Computed values

Crystal	Symmetry	System	Functional	Volume [Å³ per atom]	experiment
tetragonal TiMoRh₃Co₃	P4mm	+1.6% biaxial strain in the (001) plane	PET-OMat-S (machine-learned potential)	13.1	-
GeSe2	P42/nmc	-	PBE+D3(BJ)	25.1	-
SnSi11	C222	-	GFN1-xTB (tight binding)	17.2	-
TaNbV2O10	Amm2	-	DFT-PBE	15.9	-
half-Heusler MgAuSn	-	at 1.5 GPa	PET-MAD-S 1.6 (machine-learned potential)	21.8	MgAuSn (F-43m) at ambient pressure: volume = 21.95 Å³/atom (diffraction)
trigonal TaW₂Mo₃C₆	P3m1	+1.5% biaxial strain in the (0001) plane	DFT-PBE	10.9	-
cubic Laves phase MgZn₂	-	-	SevenNet-0 (machine-learned potential)	16.9	MgZn2 (P63/mmc): volume = 16.23 Å³/atom (diffraction)
Ba2Hf2Se3Te3	P-6m2	-	SevenNet-l3i5 (machine-learned potential)	32.4	-
monoclinic CoNiAu₂Sn₄	P2/m	+2% biaxial strain in the (100) plane	DFT-r2SCAN	19.9	-
rhombohedral ordered CdGe₀.₅Si₀.₅O₃	R3	+0.8% uniaxial strain along [0001]	DFT-PBEsol	10.9	-
InGa2PAs2	Imm2	-3% biaxial strain in the (001) plane	DFT (LDA)	22.5	-
orthorhombic ordered Zr₀.₇₅Ti₀.₂₅S₂	Amm2	at 4.5 GPa	DFT-PBE	19.2	-
orthorhombic Ba₃ZrNbSnO₉	Amm2	-	DFT-PBE	14.6	-
Zr3Ti3In2C2	P-4m2	+0.75% biaxial strain in the (001) plane	DFT-PBE	17.4	-
MnP-type nickel monosilicide	-	+0.8% biaxial strain in the (001) plane	PET-OMat-S (machine-learned potential)	12.2	unstrained NiSi (Pnma): volume = 12.10 Å³/atom (diffraction)
6H-carborundum	-	started as P63mc (form 2)	DFT-r2SCAN	10.3	volume = 10.36 Å³/atom (6-layer polytype, diffraction)